TaNbO5 (Pm), Mo dopant on a Ta site, substituted fraction x = 1/4 by DFT (PBE) (remark: doubtful) → highest spin magnetic moment among all atomic sites 0.781 μ_B
Ni2PAs (C2/m) by DFT (r2SCAN) → density of states within about 0.4 eV of the Fermi energy 0.440 states/eV per atom
hcp K (P63/mmc) by AM05 → density of states within about 0.2 eV of the Fermi energy 0.739 states/eV per atom, average band velocity magnitude at EF 7.957 10⁵ m/s
AlBAs2 (R3m) by DFT (PBEsol) → length of lattice vector a 3.678 Å, unit cell dimension c 18.62 Å, ρ 4.286 g/cm3, average distance from each atom to its closest neighbor 2.180 Å, min. internuclear distance 2.072 Å
Al3SbAs2 (P3m1), (11-20) surface, 4.2 Å film by DFT (PBE) → ionization energy 5.44 eV
ZrTa2C3 (P-3m1), neutral C vacancy (next to 3 Ta and 3 Zr), 24-atom cell, μi = μi(pure element) by PET-MAD-S 1.6 (machine-learned potential) → formation energy E_f 1.30 eV
(010)-oriented CsI3 surface (Pnma), slab thickness = 13.6 Å by DFT (LDA) (remark: doubtful: it includes the strain energy of another functional's geometry) → γ_surf 0.12 J/m²
PbSnSTe (R3m), Ag dopant on a Sn site, substituted fraction x = 1/7 by DFT (LDA) (remark: doubtful) → energy of substitution 0.97 eV
Ga3Al2P5 (Cm), S substituting for P (site 4 of 5), 1 in 15 by DFT (PBE) → energy of substitution 0.53 eV
CaPd5 (P6/mmm), Ag dopant on a Pd site (8-fold site), substituted fraction x = 1/30 by DFT (PBEsol) → density of states within about 0.4 eV of the Fermi energy 0.800 states/eV per atom
tetrataenite (FeNi), (110)-oriented surface, slab thickness = 5.2 Å by DFT (r2SCAN) → magnetic moment 1.85 μB/atom
As2Sb2Se3Te3 (Cm) by DFT (LDA) → density of states within about 0.2 eV of the Fermi energy 0.070 states/eV per atom
(100)-oriented Ga2PSb surface (Pmn2_1), slab thickness = 8.3 Å by DFT (LDA) → ionization energy 5.20 eV
HfRu2IrO8 (Pmmm), neutral O vacancy (next to 3 Ru), 24-atom supercell by DFT (PBE) → density of states within about 0.4 eV of the Fermi energy 0.572 states/eV per atom
(110)-oriented IrMoO5 surface (Amm2), slab thickness = 4.1 Å by DFT (PBE) (remark: doubtful) → density of states within about 0.2 eV of the Fermi energy 0.162 states/eV per atom
α-Co2Si by DFT (PBE) → length of lattice vector a 4.882 Å, b-axis lattice constant 3.712 Å, unit cell dimension c 7.041 Å, ρ 7.599 g/cm3, average distance from each atom to its closest neighbor 2.304 Å, min. internuclear distance 2.291 Å; vs measured: a = 4.918, b = 3.738, c = 7.109 Å (diffraction, on the paper's own axes), density = 7.42 g/cm³ (α (orthorhombic))
HfSnSi2O8 (I-4m2), Al dopant on a Si site (site 2 of 2), substituted fraction x = 1/6 by DFT (PBEsol) → energy of substitution 2.48 eV
SnSi5C6 (P3m1) by DFT (PBE) → calculated largest eigenvalue gap in the neighborhood of the Fermi level 0.756 eV, calculated HOMO-LUMO gap 0.756 eV
(100)-oriented BaZrO3 surface (I4/mcm), slab thickness = 6.0 Å by PBE0@PBE → electron affinity 0.72 eV
NbMo3S7Se (P3m1), neutral Nb-on-Mo antisite (site 2 of 3), 36-atom cell by GFN1-xTB (tight binding) (remark: doubtful: it relaxed to a cell whose proportions differ from the given one's by over 8%) → density of states within about 0.4 eV of the Fermi energy 0.410 states/eV per atom
NbC (F-43m), neutral Nb vacancy, 32-atom supercell by DFT (PBE) → average displacement of first-nearest-neighbor atoms away from the defect site 0.190 Å, maximum change in position of a host atom 0.190 Å
Sn4As3 (R-3m), neutral As vacancy (site 1 of 2), 28-atom supercell by DFT (LDA) → density of states within about 0.4 eV of the Fermi energy 0.334 states/eV per atom
ScZnAlO4 (R3m), Sn dopant on an Al site, substituted fraction x = 1/4 by DFT (PBE) → calculated largest eigenvalue gap in the neighborhood of the Fermi level 2.202 eV, calculated HOMO-LUMO gap 0.000 eV
WMo3Te8 (Pm), Sb substituting for Te (site 1 of 8), 12.5% Sb by PBE+D3(BJ) → length of lattice vector a 6.371 Å, b-axis lattice constant 3.461 Å, unit cell dimension c 13.04 Å, average distance from the impurity site to the 3 nearest atoms 2.814 Å, atomic volume change ΔΩ/Ω0 -1.105 %
WVSe2Te2 (P-6m2), S dopant on a Se site, substituted fraction x = 1/8 by optB86b-vdW → density of states within about 0.4 eV of the Fermi energy 0.346 states/eV per atom, spin polarization P close to the Fermi level -26.05 %, cell spin magnetic moment 3.816 μ_B, highest spin magnetic moment among all atomic sites 0.887 μ_B
(11-20)-oriented WC-type NbN surface, slab thickness = 8.8 Å by DFT (PBE) → work function 3.63 eV; vs measured: NbN (phase not stated): work function = 3.92 eV
TiPBr (P3m1), sheet, 5 layers by rVV10 (remark: doubtful) → electron affinity 4.34 eV
tetragonal WSi2 (I4/mmm), Mo dopant on a W site, substituted fraction x = 1/9 by MACE-MPA-0 (machine-learned potential) → energy of substitution -0.42 eV
(010)-oriented Pt2NiCd surface (C2/m), slab thickness = 4.1 Å by DFT (r2SCAN) → work function 4.72 eV
Sn2SiGe7 (Cm), neutral Sn vacancy (next to 3 Ge and 1 Si), 30-atom cell, from the pure elements by DFT (r2SCAN) → formation energy E_f 2.89 eV
Cd5SSe4 (Imm2), neutral S-on-Se antisite (site 2 of 2), 30-atom cell, μi = μi(pure element) by DFT (r2SCAN) → formation energy E_f -0.10 eV
In2PAs (Pmn2_1) by DFT (PBE) → length of lattice vector a 4.283 Å, b-axis lattice constant 8.585 Å, unit cell dimension c 6.052 Å, ρ 5.007 g/cm3, average distance from each atom to its closest neighbor 2.599 Å, min. internuclear distance 2.579 Å